Simulation summary

Calculations on RuC (ruthenium carbide) in Immm, No. 71 with PET-MAD-S 1.6 (machine-learned potential) yield a mean atomic volume of 10.6 Å³/atom. With DFT-r2SCAN, we obtain for CaAl2ZrO6 (calcium aluminum zirconium oxide) in R3, No. 146 a hole eff. mass (directional harmonic avg.) of 1.778 m_e. With DFT-HSE06, we obtain for Nb2Si2CGe3 in Cmm2, No. 35 an average DOS within approximately ±0.2 eV of the Fermi level of 0.318 states/eV per atom. In experiments on CdGeP2 (I-42d), the formation enthalpy is -97.2 kJ/mol. With rSCAN, we obtain for chalcopyrite cadmium germanium phosphide in I-42d, No. 122 (remark: doubtful: it includes the strain energy of another functional's geometry) an E_form of -0.17 eV per atom. With HSE06+D3, we obtain for C4F6 in R-3m, No. 166 a computed energy band gap of 7.71 eV. With vdW-DF3-opt2, we obtain for the Nb-Au compound NbAu2 in P6/mmm, No. 191 (-3% equibiaxial strain in (11-20)) an average DOS within approximately ±0.2 eV of the Fermi level of 0.320 states/eV per atom. Calculations on BeMnO2 (beryllium manganese oxide) in I-42d, No. 122 with DFT-HSE06 (remark: not the ground state) yield a Voigt–Reuss–Hill shear modulus of 66.66 GPa, an aggregate Young's modulus Y (VRH) of 176.1 GPa, a C11 of 263.9 GPa, a C12 of 131.4 GPa, a C13 of 141.0 GPa and a C33 of 165.4 GPa. In the lab, PbZrO3 (Pbam) shows a volume of 14.27 Å³/atom (100 K, diffraction). Calculations on PbZrO3 (lead zirconium oxide) in R-3, No. 148 with DFT-r2SCAN yield a mean atomic volume of 17.2 Å³/atom. With DFT (LDA), we obtain for La2Se2HF in P-6m2, No. 187 (remark: without LO-TO splitting) a highest optical phonon frequency at Γ of 984 1/cm. With DFT-r2SCAN, we obtain for Ga3In3N2As4 in P3m1, No. 156 a Voigt–Reuss–Hill shear modulus of 40.41 GPa, an aggregate Young's modulus Y (VRH) of 103.8 GPa, a C11 of 136.8 GPa, a C12 of 52.02 GPa, a C13 of 46.61 GPa and a C33 of 160.6 GPa. With DFT-PBEsol, we obtain for the La-Fe-Al compound LaFe4Al8 in I4/mmm, No. 139 ((001) biaxial strain, ε∥ = -2.25%, ε⊥ = 0) a strain energy of 16.09 meV per atom and a ⟨σ∥⟩ (tension positive) of -7.970 GPa. Calculations on FeCo2Ge in P4/mmm (+1.6% biaxial strain in the (001) plane, other dimensions held) with MACE-MPA-0 (machine-learned potential) yield a strain energy of 7.396 meV per atom and a ⟨σ∥⟩ (tension positive) of 6.052 GPa. With DFT-PBEsol, we obtain for Mo2Ta3CN4 in P3m1, No. 156 a mean atomic volume of 10.4 Å³/atom. With PET-OMat-S (machine-learned potential), we obtain for the Ta-Ag-Cu compound TaAgCu in P4/nmm, No. 129 (under uniaxial strain of -1.5% in the [100] direction) a strain energy of 1.530 meV per atom and a tension-positive uniaxial stress of -2.062 GPa. Calculations on B3 beryllium telluride (+1.6% equibiaxial strain in (111)) with DFT-HSE06 yield a mean atomic volume of 22.9 Å³/atom. With OFR2, we obtain for Sb2SnTeSe4 in P1, No. 1 a computed energy band gap of 1.01 eV.